First-principles data

orthorhombic BaSi2 [Pnma], at 6 GPa / DFT (r2SCAN) / atomic volume: 25.8 Å3/atom; vs experiment: BaSi2 (Pnma) at ambient pressure: volume = 29.03 Å³/atom (diffraction)
Ti4NiAg [P4/mmm] / HSEsol / atomic volume: 15.3 Å3/atom